How well do first-principles methods describe monoclinic NdNbO4?

Static dielectric constant: calculated: r²SCAN 20.6 | experiment: 19.6 (ceramic, at microwave frequency)
Thermal expansion at 300 K: calculated: PBEsol, quasi-harmonic to first order 11.2 10⁻⁶/K; r2SCAN, quasi-harmonic to first order 15.7 10⁻⁶/K; GGA-PBEsol 12.4 10⁻⁶/K | experiment: 10.3 10⁻⁶/K (fergusonite, dilatometry)
Volume: calculated: HSE 13.33 Å³/atom; r²SCAN 13.41 Å³/atom | experiment: 13.14 Å³/atom (diffraction); 13.22 Å³/atom (diffraction)